Calculated properties

SbAlSe2Te, sheet, on the lattice of SbGaSe2Te
functional: DFT (PBEsol)
work function: 5.25 eV

ferrous fluoride (No. 136)
functional: PBE+U
largest spin moment on one atom: 3.726 μB
experiment: ordered moment = 4.05 μB (rutile, powder, for Fe, neutron diffraction)